Calculated properties

Ru₂PtCu₄Al₃ (P3m1) by BEEF-vdW => cell volume per atom 15.4 Å³/atom
In₈Al (I4/mmm) by hybrid DFT (HSE06) => cell volume per atom 25.6 Å³/atom
α-UCdO₄, biaxially strained by +4.5% in the (0001) plane by DFT (r2SCAN) => cell volume per atom 13.0 Å³/atom; vs observed: unstrained UCdO4 (Cmmm): volume = 14.09 Å³/atom (diffraction)
Mo2Ni (I4/mcm), +1.6% biaxial strain in the (001) plane by DFT (PBEsol) => cell volume per atom 13.9 Å³/atom